DFT results

| formula | symmetry | case | experimental value | method | remark | result |
|---|---|---|---|---|---|---|
| orthorhombic Sr$_3$AgCu$_2$O$_6$ | Cmcm | - | - | r2SCAN+U | - | largest site-resolved magnetic moment 0.54 μ_B; saturation magnetic polarisation J$_s$ 0.00 T |
| orthorhombic MgOsB$_2$ | Pnma | - | - | r²SCAN | - | volume 11.0 Å3/atom |
| Ni3Be2Si2 | R3m | (01-18) surface, no spin | - | r²SCAN | - | specific surface energy 1.85 J/m2 |
| monoclinic Lu$_2$Ge$_2$O$_7$ | C2/m | - | - | r²SCAN | - | ΔE$_f$ -2.81 eV atom⁻¹ |
| hexagonal YAs | P6$_3$/mmc | - | YAs (Fm-3m): cohesive energy 1043 kJ/mol (heats of formation); YAs (phase not stated): density 5.59 g/cm³ (cubic) | r²SCAN | - | volumetric mass density 5.44 g/cm³; signed distance to the hull of all other phases (positive above) 53 meV/atom; cohesive energy E$_c$ 5.26 eV atom⁻¹; total DOS at the Fermi energy 0.08 per eV per atom |
| wolframite-type FeWO$_4$ | - | - | density 7.5 g/cm³ (ferberite, natural mineral) | r²SCAN | - | volumetric mass density 7.65 g/cm³; cohesive energy E$_c$ 6.05 eV atom⁻¹ |
| (010) monoclinic SOF$_2$ surface | Cm | - | - | r2SCAN+rVV10 | - | specific surface energy 0.08 J/m2 |
| orthorhombic BaPd$_3$Sb$_4$ | Cmcm | - | - | r²SCAN | - | G 14 GPa; elastic modulus (E) 41 GPa |
| orthorhombic MnCoZn$_2$ | Immm | - | - | r²SCAN | - | largest site-resolved magnetic moment 3.62 μ_B; magnitude of the spin polarization at the Fermi level 22 %; energy gain of the FM state over the most stable alternative spin configuration 84 meV per magnetic atom |
| trigonal CdBi$_2$ | P$\bar{3}$m1 | - | - | r2SCAN+rVV10 | - | volumetric mass density 9.62 g/cm³; cohesive energy E$_c$ 2.05 eV atom⁻¹; total DOS at the Fermi energy 0.419 per eV per atom |
| Cu2MoO4 | C2/c | - | - | r²SCAN | - | volumetric mass density 4.12 g/cm³; signed distance to the hull of all other phases (positive above) 93 meV/atom; cohesive energy E$_c$ 4.86 eV atom⁻¹ |
| HfRuP | P4/nmm | - | - | Eliashberg theory (on r2SCAN's linear response, with PBEsol's spin-orbit correction) | - | clean-limit coherence length (r2SCAN, with any SOC correction) 62 nm; electron–phonon coupling constant times mean square phonon energy (r2SCAN, including any spin–orbit correction) 332 meV²; r2SCAN logarithmically averaged phonon energy ħω_log, with the spin-orbit coupling correction if any 16.0 meV |
| cubic ordered Mg$_{0.25}$Zn$_{0.75}$Se | P$\bar{4}$3m | - | - | HSE06 | - | calculated bandgap 2.64 eV |
| monoclinic Sc$_5$Si$_2$S$_3$ | C2/m | pair: S Si | - | a learned potential, in random cells that it relaxed and DFT didn't | - | E$_{ord}$ (MLIP energies, cells relaxed with the MLIP and not DFT) 29 meV/atom |
| B-type Gd$_2$O$_3$ | - | - | bulk modulus 147 GPa (powder, pressure-volume equation of state) | r²SCAN | - | compression modulus 146 GPa |
| tetragonal Li$_2$Zn$_3$Ge$_3$O$_4$N$_4$ | P$\bar{4}$ | temperature: 300 | - | HSE06 | - | lattice thermal conductivity (LTC) along the highest-LTC direction, HSE06-BTE, 300 K 27.73 W/(m·K); average lattice thermal conductivity without isotope scattering at room temperature from the Boltzmann transport equation using HSE06 22.77 W/(m·K); relative contribution of four-phonon processes to the scattering of heat-carrying modes at room temperature, from the Boltzmann transport equation with HSE06 3.4 %; phonon mean-free-path at a normalised accumulated thermal conductivity of 0.5 at room temperature (Peierls–Boltzmann equation, HSE06) 109.6 nm; lattice contribution to the a-axis thermal conductivity at room temperature (HSE06 + BTE) 27.73 W/(m·K); HSE06 phonon thermal conductivity in the b direction at room temperature from Boltzmann transport theory 27.73 W/(m·K) |
| monoclinic LiTiOF$_3$ | Pc | - | - | r2SCANh, of the electrons alone, at long wavelengths | - | optical anisotropy Δn 0.308; index of refraction 1.727 |
| (130) tetragonal V$_4$MoC$_4$ surface | I4/m | - | - | r²SCAN | - | WF 4.16 eV |
| rhombohedral PbNiO$_3$ | R$\bar{3}$ | - | - | r2SCAN+U | - | ΔE$_f$ -1.11 eV atom⁻¹ |
| rhombohedral TlAlO$_2$ | R32 | - | - | r2SCAN+rVV10 | - | volumetric mass density 7.47 g/cm³; signed distance to the hull of all other phases (positive above) -3 meV/atom; cohesive energy E$_c$ 5.30 eV atom⁻¹ |
| AlBN2 | I-42d | temperature: 300, grain: 20, mass of: B, mass: 27.0 | - | Boltzmann equation in r2SCAN, with B's mass set to 27 | - | average lattice thermal conductivity at room temperature (BTE, r2SCAN) with the atomic mass of one element changed 85.19 W/(m·K); largest principal value of the r2SCAN BTE lattice thermal conductivity tensor at room temperature with the mass of one element artificially altered 90.93 W/(m·K); r2SCAN BTE phonon thermal conductivity κ$_{ph}$ in the direction of poorest heat conduction at room temperature, with one element assigned a different mass 73.69 W/(m·K); lattice thermal conductivity anisotropy κ$_{max}$/κ$_{min}$ at room temperature with one element's mass changed (BTE, r2SCAN) 1.23; isotopically pure average lattice thermal conductivity at room temperature (r2SCAN, BTE, one element's mass changed) 93.49 W/(m·K); average phonon linewidth-to-frequency ratio at room temperature from the r2SCAN Boltzmann transport equation with the mass of one element modified 0.33 % |
| cubic TaMnCo$_2$ | Fm$\bar{3}$m | j: 0.5, double counting: fixed, bands: r2scan, kelvin: 600 | - | r2SCAN+DMFT at 600 K with J = 0.5 eV and a fixed double counting | - | relative change in resistivity for a tenfold reduction in the assumed scattering rate 14 %; paramagnetic PF (DMFT, 600 K) 6.3 μW/(cm K²); paramagnetic-state electron thermal conductivity at 600 K from dynamical mean-field theory 13.8 W/(m·K) |
| trigonal BaGeSi | P3m1 | - | - | Boltzmann equation in r2SCAN | - | average phonon linewidth-to-frequency ratio at room temperature from the Boltzmann transport equation with r2SCAN 10.32 % |
| orthorhombic MoTe$_2$ | Pmn2$_1$ | - | MoTe2 (P63/mmc): thermal conductivity 19 W/(m K) (single crystal, in the basal plane, 300 K, beam-offset TDTR), thermal conductivity 2.5 W/(m K) (single crystal, along c, 300 K, TDTR) | r2SCAN+rVV10 | without scattering by electrons; metallic, and in good metals electrons carry most of the heat; the lattice part leaves out scattering by electrons, so may be too high | aa component of the lattice thermal conductivity tensor at room temperature (BTE with r2SCAN force constants) 9.60 W/(m·K); BTE-calculated b-direction phonon thermal conductivity κ$_{ph}$ at room temperature in r2SCAN 12.47 W/(m·K); r2SCAN BTE lattice thermal conductivity along c at room temperature 1.10 W/(m·K); average LTC at room temperature excluding isotope scattering, from r2SCAN Boltzmann transport calculations 7.90 W/(m·K); lattice thermal conductivity along the most conductive direction at room temperature (BTE, r2SCAN) 12.47 W/(m·K) |